Formula	Symmetry	Method	Result	experimental value
YMn2Al2C	P4/mmm	r2SCAN meta-GGA	max. atomic-sphere spin moment m$_s$ 2.60 Bohr magnetons; energy of the lowest competing magnetic order relative to the lowest altermagnetic order -146 meV per magnetic atom	-
orthorhombic FeTa$_4$Te$_4$	Pbam	r2SCAN+rVV10	max. atomic-sphere spin moment m$_s$ 1.43 Bohr magnetons; energy of the lowest competing magnetic order relative to the lowest altermagnetic order -1.2 meV per magnetic atom	-
monoclinic K$_4$OsO$_4$	C2/m	r2SCAN meta-GGA	max. atomic-sphere spin moment m$_s$ 0.81 Bohr magnetons	-
triclinic Ba$_4$MnN$_4$	P-1	r2SCAN meta-GGA	max. atomic-sphere spin moment m$_s$ 1.35 Bohr magnetons	-
monoclinic Nb$_2$Mn$_3$Ir	C2/m	r2SCAN meta-GGA	max. atomic-sphere spin moment m$_s$ 3.07 Bohr magnetons	-
orthorhombic ScFe$_2$BC	Cmcm	r2SCAN meta-GGA	max. atomic-sphere spin moment m$_s$ 1.77 Bohr magnetons; energy of the lowest competing magnetic order relative to the lowest altermagnetic order -105 meV per magnetic atom	-
rhombohedral NiPS$_3$	R-3	r2SCAN+rVV10	max. atomic-sphere spin moment m$_s$ 1.39 Bohr magnetons	NiPS3 (monoclinic layered honeycomb, C2/m): ordered moment = 1.05 μB (for Ni, quoted from earlier experiment)
NbCoRu2	Amm2	r2SCAN meta-GGA	max. atomic-sphere spin moment m$_s$ 1.55 Bohr magnetons; energy of the lowest competing magnetic order relative to the lowest altermagnetic order -17 meV per magnetic atom	-
CsPuSbO6	Imma	r2SCAN meta-GGA	max. atomic-sphere spin moment m$_s$ 2.04 Bohr magnetons; average spin splitting within 1 eV below the valence band maximum 0.019 eV; avg. spin splitting (CBM to CBM + 1 eV) 0.014 eV; energy of the lowest competing magnetic order relative to the lowest altermagnetic order 1.2 meV per magnetic atom	-
hexagonal CeAgGe	P6$_3$mc	r2SCAN meta-GGA	max. atomic-sphere spin moment m$_s$ 1.02 Bohr magnetons; energy of the lowest competing magnetic order relative to the lowest altermagnetic order -13 meV per magnetic atom	ordered moment = 1.6 μB (for Ce, neutron powder diffraction)
cubic ScCrO$_3$	P2$_1$3	r2SCAN+U	max. atomic-sphere spin moment m$_s$ 2.43 Bohr magnetons; average spin splitting within 1 eV below the valence band maximum 0.009 eV; avg. spin splitting (CBM to CBM + 1 eV) 0.026 eV	ScCrO3 (Pnma): ordered moment = 2.7 μB (for Cr, at 1.5 K, by neutron diffraction, on a powder)
orthorhombic Hf$_2$Co$_2$Al	Immm	r2SCAN meta-GGA	max. atomic-sphere spin moment m$_s$ 0.36 Bohr magnetons	-
monoclinic ZrMnSb$_2$	C2/m	r2SCAN meta-GGA	max. atomic-sphere spin moment m$_s$ 3.84 Bohr magnetons	-
orthorhombic NiInGaO$_4$	Imma	r2SCAN+U	max. atomic-sphere spin moment m$_s$ 1.70 Bohr magnetons; energy of the lowest competing magnetic order relative to the lowest altermagnetic order -9.8 meV per magnetic atom	-
orthorhombic LaMn$_2$GeN	Cmcm	r2SCAN meta-GGA	max. atomic-sphere spin moment m$_s$ 3.10 Bohr magnetons; energy of the lowest competing magnetic order relative to the lowest altermagnetic order -203 meV per magnetic atom	-
tetragonal KGdCu$_2$F$_8$	I422	r2SCAN+U	max. atomic-sphere spin moment m$_s$ 6.88 Bohr magnetons	-